First-principles data

crystal; symmetry; case; method; remark; result; experimental value
AlB₂P₂As; No. 36; -; HSE06; -; "theoretical maximum gap around the Fermi energy 0.927 eV; theoretical ε(lowest unoccupied) − ε(highest occupied) 0.927 eV"; -
Gd₂Mo₃O₁₂; No. 113; N dopant on an O site (site 3 of 4), 1-in-24 replacement; GGA-PBEsol; -; "theoretical maximum gap around the Fermi energy 2.364 eV; theoretical ε(lowest unoccupied) − ε(highest occupied) 0.444 eV"; -
stannite-type Cu₂ZnGeSe₄; -; -; HSE06; doubtful; theoretical maximum gap around the Fermi energy 0.891 eV; Cu2ZnGeSe4 (tetragonal): band gap 1.63 eV
CrPSe₄; No. 2; neutral Se vacancy (site 2 of 4), 36 atoms per supercell; HSE06+SOC; -; "theoretical maximum gap around the Fermi energy 1.343 eV; theoretical ε(lowest unoccupied) − ε(highest occupied) 1.343 eV; net μ_spin per cell 18.01 μ_B; largest local spin magnetic moment μ_spin 3.260 μ_B; largest magnitude of the atomic orbital moment μL 0.020 μ_B"; -
TaOCl₂Br; No. 12; neutral O vacancy, 30 atoms per supercell; DD-r2SCANH; -; "theoretical maximum gap around the Fermi energy 1.978 eV; theoretical ε(lowest unoccupied) − ε(highest occupied) 1.824 eV; net μ_spin per cell 2 μ_B; largest local spin magnetic moment μ_spin 0.285 μ_B"; -
chalcopyrite CdGeAs2; I-42d; Sc substituting for Cd, 1 in 10; r2SCAN+D3(BJ)-ATM; -; "theoretical maximum gap around the Fermi energy 0.389 eV; theoretical ε(lowest unoccupied) − ε(highest occupied) 0.000 eV"; undoped CdGeAs2 (I-42d): band gap 0.57 eV
4H-SiC; -; Zn dopant on a Si site (site 2 of 2), 1-in-16 replacement; HSE06; doubtful: a hybrid seldom loses a moment, so this one has probably kept a false state from its start; "theoretical maximum gap around the Fermi energy 2.103 eV; theoretical ε(lowest unoccupied) − ε(highest occupied) 0.000 eV; net μ_spin per cell 0.111 μ_B; largest local spin magnetic moment μ_spin 0.029 μ_B"; undoped SiC (4H, P63mc): band gap 3.2 eV (indirect)
SnTiO3; P-1; Pb substituting for Sn, 1 in 6; DD-RSH-CAM; -; "theoretical maximum gap around the Fermi energy 4.246 eV; theoretical ε(lowest unoccupied) − ε(highest occupied) 4.246 eV"; undoped SnTiO3 (R-3): band gap 1.82 eV (powder, diffuse reflectance)
Al₃PSb₂; No. 6; -; HSE06; -; "theoretical maximum gap around the Fermi energy 1.313 eV; theoretical ε(lowest unoccupied) − ε(highest occupied) 1.313 eV"; -
InGaBAs₃; No. 44; P dopant on an As site (next to 2 B), 1-in-15 replacement; r²SCAN; -; "theoretical maximum gap around the Fermi energy 0.365 eV; theoretical ε(lowest unoccupied) − ε(highest occupied) 0.365 eV"; -
CdZnSe₂; No. 31; neutral Cd vacancy, 32 atoms per supercell; HSE06; doubtful: the moment doesn't fit the electron count, so bands are partly filled on this k-mesh; "theoretical maximum gap around the Fermi energy 1.482 eV; theoretical ε(lowest unoccupied) − ε(highest occupied) 0.000 eV; net μ_spin per cell 1.503 μ_B; largest local spin magnetic moment μ_spin 0.229 μ_B"; undoped CdZnSe2 (alloy, F-43m): band gap 2.1 eV (experimental value quoted from Adachi's 2009 compilation)
TiO2(B); C2/m; -; HSE06; -; "theoretical maximum gap around the Fermi energy 4.445 eV; theoretical ε(lowest unoccupied) − ε(highest occupied) 4.445 eV"; band gap 3.0 eV (TiO2 (B), n-type)
Sr3HfGe2O9; P-3m1; P substituting for O (next to 1 Ge and 1 Hf), 1 in 27; r2SCANh; -; "theoretical maximum gap around the Fermi energy 1.889 eV; theoretical ε(lowest unoccupied) − ε(highest occupied) 1.889 eV; net μ_spin per cell 1 μ_B; largest local spin magnetic moment μ_spin 0.390 μ_B"; -
NaBa₄B₃N₆; No. 229; Y dopant on a Ba site, 1-in-16 replacement; HSE06; doubtful: the k-mesh, or the interpolation on it, may be too coarse; theoretical maximum gap around the Fermi energy 3.078 eV; -
KCdN₃O₆; No. 146; -; DSH; -; "theoretical maximum gap around the Fermi energy 7.018 eV; theoretical ε(lowest unoccupied) − ε(highest occupied) 7.018 eV"; -
LiCO2; P21/c; neutral O vacancy (site 1 of 2), 32-atom cell; DD-PBE0; doubtful; theoretical maximum gap around the Fermi energy 5.494 eV; -
NaMnBi; No. 129; -; HSE06; -; "theoretical maximum gap around the Fermi energy 1.135 eV; theoretical ε(lowest unoccupied) − ε(highest occupied) 1.135 eV; largest local spin magnetic moment μ_spin 4.430 μ_B"; ordered moment 4.58 μB (PbFCl type, for Mn, extrapolated to 0 K)
Bi₂S₃; No. 2; -; RS-DDH; -; "theoretical maximum gap around the Fermi energy 1.134 eV; theoretical ε(lowest unoccupied) − ε(highest occupied) 1.134 eV"; Bi2S3 (Pnma): band gap 1.3 eV (298 K)
2H-MoTe₂; -; -; LDA; -; "theoretical maximum gap around the Fermi energy 0.690 eV; theoretical ε(lowest unoccupied) − ε(highest occupied) 0.690 eV"; band gap 0.83 eV (2H hexagonal)
MoSeTe; No. 164; neutral Te vacancy (site 2 of 2), 36 atoms per supercell; LDA; -; "theoretical maximum gap around the Fermi energy 0.229 eV; theoretical ε(lowest unoccupied) − ε(highest occupied) 0.229 eV"; -
NaSnBr3; -; S substituting for Br (next to 3 Na and 3 Sn) in a sheet, 1 in 12; GGA-PBEsol; -; "theoretical maximum gap around the Fermi energy 1.740 eV; theoretical ε(lowest unoccupied) − ε(highest occupied) 0.000 eV"; -
LiZnCl₃; No. 12; neutral Zn vacancy, 30 atoms per supercell; r2SCAN+D3(BJ); -; "theoretical maximum gap around the Fermi energy 3.561 eV; theoretical ε(lowest unoccupied) − ε(highest occupied) 1.208 eV"; -
GaAs; No. 136; -; HSE06; -; "theoretical maximum gap around the Fermi energy 1.329 eV; theoretical ε(lowest unoccupied) − ε(highest occupied) 1.329 eV"; GaAs (phase not stated): band gap 1.42 eV (crystalline material)
MgVO3; Cmcm; Bi substituting for V, 1 in 8; DD-PBE0; doubtful; theoretical maximum gap around the Fermi energy 3.738 eV; -
KNaZn₃O₄; No. 8; neutral O vacancy (next to 3 Zn), 27 atoms per supercell; LC-ωPBE; -; "theoretical maximum gap around the Fermi energy 7.818 eV; theoretical ε(lowest unoccupied) − ε(highest occupied) 7.818 eV"; -
spinel Sc₂MnS₄; -; neutral antisite Mn on the Sc sublattice, 28 atoms per supercell; HSE06; not the ground state; "theoretical maximum gap around the Fermi energy 1.195 eV; theoretical ε(lowest unoccupied) − ε(highest occupied) 0.160 eV; net μ_spin per cell 24 μ_B; largest local spin magnetic moment μ_spin 4.487 μ_B"; -
Cd₅HgS₄Se₂; No. 156; -; DSH; -; "theoretical maximum gap around the Fermi energy 1.754 eV; theoretical ε(lowest unoccupied) − ε(highest occupied) 1.754 eV"; -
Re2STe3; P-1; Cl substituting for S, 1 in 6; r2SCAN+rVV10; -; "theoretical maximum gap around the Fermi energy 0.463 eV; theoretical ε(lowest unoccupied) − ε(highest occupied) 0.000 eV"; -
CaLaCuSe₂Te; No. 63; As dopant on a Te site, 1-in-6 replacement; DD-RSH-CAM; doubtful: the k-mesh, or the interpolation on it, may be too coarse; "theoretical maximum gap around the Fermi energy 0.953 eV; net μ_spin per cell 1 μ_B; largest local spin magnetic moment μ_spin 0.248 μ_B"; -
RbHgBiBr₆; No. 149; neutral interstitial Ar atom, 27 atoms per supercell; HSE06; -; "theoretical maximum gap around the Fermi energy 3.412 eV; theoretical ε(lowest unoccupied) − ε(highest occupied) 3.412 eV"; -
BaPd₂S₄; No. 11; Te dopant on a S site (next to 1 S), 1-in-32 replacement; r2SCANh; -; "theoretical maximum gap around the Fermi energy 1.657 eV; theoretical ε(lowest unoccupied) − ε(highest occupied) 1.657 eV"; -
Y2Sc5AlN8; C2/m; O substituting for N (next to 4 Sc and 2 Y), 1 in 16; r2SCAN+D3(BJ); -; "theoretical maximum gap around the Fermi energy 0.756 eV; theoretical ε(lowest unoccupied) − ε(highest occupied) 0.000 eV"; -